Simulation summary

Within GLLB-SC, an ultrathin sheet of Hf₂S₆Ti (C2/m) (1L nanosheet) is found to have a CBM effective mass of 0.60 m₀.
Within HSE06@PBE, Ba₂O₆SnZr (P4/mmm) is found to have a theoretical widest band gap in the vicinity of the Fermi level of 5.244 eV and a theoretical occupied-unoccupied gap of 5.244 eV. In the lab, BaZr0.5Sn0.5O3 (alloy, Pm-3m) shows a band gap of 4.2 eV (UV-vis diffuse reflectance at room temperature).